DFT results

[r2SCAN+rVV10] C6H4ClNO2 (P-1, No. 2), at 1.5 GPa: reciprocal of the direction-averaged inverse hole effective mass = 2.665 m0
[HSE06] UCuAs2 (P4/nmm, No. 129), +1.5% biaxial strain in the (001) plane (remark: doubtful: differences from other cells or methods may come from unequal k-meshes, smearings or other settings): largest single-site spin moment (m_max) = 2.014 Bohr magnetons
[HISS] C18H10Cl2O2S2 (P-1), -2.4% uniaxial strain along [100]: calculated energy gap = 2.2 eV; vs experimental value: unstrained C18H10Cl2O2S2 (P-1): optical gap = 2.08 eV (295 K, optical spectroscopy)
[optPBE-vdW] ScCdIn2 (P4/mmm, No. 123), on the lattice of ScZnIn2: calculated energy gap = 0.0 eV